Computed values

- HfSeTe (Cm, #8), Cm ordered phase, 54% dissimilar pairs: PBE+D3(BJ) atomic volume 26.9 Å^3/atom
- cubic GeTe (Fm-3m): r2SCAN atomic volume 26.7 Å^3/atom [expt.: volume 27.16 Å³/atom (diffraction)]
- hexagonal LaBr3, ε_biax = -1.2% in the (0001) plane: PBEsol atomic volume 29.9 Å^3/atom [expt.: unstrained LaBr3 (P63/m): volume 30.98 Å³/atom (diffraction)]
- Mo3VS4Se4 (P3m1, #156), ε_biax = -0.5% in the (0001) plane: PBE+D3(BJ) atomic volume 18.2 Å^3/atom
- barium calcium ruthenium oxide BaCaRuO4 (I4mm, #107), ε_biax = -3% in the (001) plane: PBEsol atomic volume 13.0 Å^3/atom
- ordered Cd0.5Zn0.5S (P3m1, #156), P3m1 ordered phase, 50% dissimilar pairs: Stillinger-Weber (force field) atomic volume 22.2 Å^3/atom
- indium gallium aluminum nitride InGa3Al2N6 (P3m1, #156), ε_biax = +1.5% in the (0001) plane: PBE atomic volume 12.3 Å^3/atom
- NbMoSSe3 (P3m1, #156), +2% [1-100] uniaxial strain: PBE+D3(BJ) atomic volume 19.9 Å^3/atom
- MoSSe (P-6m2, #187), ε_biax = +0.8% in the (0001) plane: PBE+D3(BJ) atomic volume 18.7 Å^3/atom
- In3AlNSb3 (Pmm2, #25), ε_biax = +0.5% in the (001) plane: PBE atomic volume 28.9 Å^3/atom
- zinc-blende GaSb: PBE atomic volume 30.0 Å^3/atom
- ordered ZnSe0.5S0.5 (P3m1, #156): PBEsol atomic volume 20.8 Å^3/atom